Computed values

Co1 Ga1 Na2 O4 (C2/m)
functional: HSEsol
computed maximum gap around the Fermi energy: 4.128 eV
computed energy gap between occupied and unoccupied states: 4.128 eV

O9 Sc4 Y2 (R3), neutral Sc_Y (7-fold site), 60-site supercell
functional: HSE06 hybrid DFT
computed maximum gap around the Fermi energy: 5.325 eV
computed energy gap between occupied and unoccupied states: 5.325 eV

disilicon dinitride oxide (Cmc2_1), Se_N, 1 out of 12
functional: HSE06@PBE
computed maximum gap around the Fermi energy: 2.857 eV
computed energy gap between occupied and unoccupied states: 1.882 eV
total spin magnetic moment of the cell: 1 Bohr magnetons
largest local spin magnetic moment μ_spin: 0.240 Bohr magnetons

Ge1 O2 Sn1 (P4/nmm), neutral Ge_Sn, -0.75% biaxial strain in the (001) plane, 32-atom supercell
functional: HSE03
computed maximum gap around the Fermi energy: 1.345 eV
computed energy gap between occupied and unoccupied states: 1.345 eV

HfZrGe2O8 (I-4), Si substituting for Ge (site 2 of 2), 1 in 4
functional: HSE06@PBE
computed maximum gap around the Fermi energy: 5.999 eV
computed energy gap between occupied and unoccupied states: 5.999 eV

H2 Na1 O2 Rb1 (Pm), F_O (5-fold site), doped with 25% fluorine, biaxially strained by +1% in the ordered crystal's own (001) plane
functional: DFT (PBEsol)
remark: doubtful: the moment doesn't fit the electron count, so bands are partly filled on this k-mesh
computed maximum gap around the Fermi energy: 1.192 eV
computed energy gap between occupied and unoccupied states: 0.000 eV

MgZn3O4 (Cm)
functional: HSE06@PBE
computed maximum gap around the Fermi energy: 3.132 eV
computed energy gap between occupied and unoccupied states: 3.132 eV
expt.: MgZn3O4 (alloy, P63mc): band gap = 3.83 eV (film, optical absorption)

wurtzite magnesium telluride (P6_3mc), neutral v_Mg, 36-site supercell
functional: HSE06 hybrid DFT
computed maximum gap around the Fermi energy: 2.491 eV
computed energy gap between occupied and unoccupied states: 0.109 eV
total spin magnetic moment of the cell: 2 Bohr magnetons
largest local spin magnetic moment μ_spin: 0.298 Bohr magnetons
expt.: undoped MgTe (β, wurtzite, P63mc): band gap = 3.49 eV (direct)

boron nitride (P-6m2), C_N (site 1 of 2), 4.17% C doping
functional: rev-vdW-DF2
computed maximum gap around the Fermi energy: 3.100 eV
computed energy gap between occupied and unoccupied states: 0.384 eV
expt.: undoped BN (P-6m2): optical gap = 6.04 eV (deep-UV cryogenic micro-photoluminescence of the exciton)

YScAl2O6 (R3), Hg substituting for Sc, 1 in 4
functional: HSE06 hybrid DFT
computed maximum gap around the Fermi energy: 4.639 eV
computed energy gap between occupied and unoccupied states: 0.000 eV
total spin magnetic moment of the cell: 1 Bohr magnetons
largest local spin magnetic moment μ_spin: 0.158 Bohr magnetons

zinc metasilicate (Cm)
functional: DFT (PBEsol)
computed maximum gap around the Fermi energy: 1.060 eV
computed energy gap between occupied and unoccupied states: 1.060 eV

Al2 N1 P1 (P3m1)
functional: HSE06 hybrid DFT
computed maximum gap around the Fermi energy: 0.210 eV
computed energy gap between occupied and unoccupied states: 0.210 eV

Pt2 S3 Se3 Sn1, two-dimensional structure
functional: r2SCAN meta-GGA
computed maximum gap around the Fermi energy: 1.316 eV
computed energy gap between occupied and unoccupied states: 1.316 eV

Al2 S1 Se1, P_Se in a sheet, 1 out of 9
functional: HSE06 hybrid DFT
remark: doubtful
computed maximum gap around the Fermi energy: 1.259 eV
total spin magnetic moment of the cell: 1 Bohr magnetons

H4MnO2Cl2 (C2/m)
functional: r2SCAN meta-GGA
remark: not the ground state
computed maximum gap around the Fermi energy: 3.046 eV
computed energy gap between occupied and unoccupied states: 3.046 eV

Ge1 N4 Si2 (I-42d)
functional: PBE+D3(BJ)
computed maximum gap around the Fermi energy: 3.123 eV
computed energy gap between occupied and unoccupied states: 3.123 eV

willemite-II silicon nitride (I-43d), Ga_Si, 1 out of 12
functional: HSE03
computed maximum gap around the Fermi energy: 4.846 eV
computed energy gap between occupied and unoccupied states: 0.000 eV
total spin magnetic moment of the cell: 1 Bohr magnetons
largest local spin magnetic moment μ_spin: 0.083 Bohr magnetons
expt.: undoped Si3N4 (amorphous): band gap = 5.0 eV (approximate value)

Al1 Ga1 In2 Sb4 (Pmm2), Zn_Ga, 1 out of 4
functional: rSCAN
computed maximum gap around the Fermi energy: 0.594 eV
computed energy gap between occupied and unoccupied states: 0.000 eV

Cd4 Se5 Zn1 (I-4m2), P_Se (site 1 of 3), 10% P doping
functional: WC
computed maximum gap around the Fermi energy: 0.591 eV
computed energy gap between occupied and unoccupied states: 0.000 eV

H6 La1 O6 Y1 (P-6)
functional: DFT (PBE)
computed maximum gap around the Fermi energy: 3.804 eV
computed energy gap between occupied and unoccupied states: 3.804 eV

sodium ferrate(IV) (P-1), Mg_Na (site 3 of 4), 6.25% Mg doping
functional: r2SCAN meta-GGA
computed maximum gap around the Fermi energy: 0.585 eV
computed energy gap between occupied and unoccupied states: 0.585 eV

Cu1 Na1 O1 (I4/mmm), Co_Cu, 1 out of 12
functional: PW91
computed maximum gap around the Fermi energy: 0.599 eV
computed energy gap between occupied and unoccupied states: 0.599 eV

N7 O1 Si6 (Pm), middle dopant–dopant configuration
functional: HSEsol
computed maximum gap around the Fermi energy: 3.182 eV
computed energy gap between occupied and unoccupied states: 3.182 eV

wurtzite indium phosphide (P6_3mc)
functional: PBE+D3(BJ)
computed maximum gap around the Fermi energy: 0.629 eV
computed energy gap between occupied and unoccupied states: 0.629 eV
expt.: InP (P63mc): band gap = 1.42 eV (nanostructure, 300 K, photoluminescence)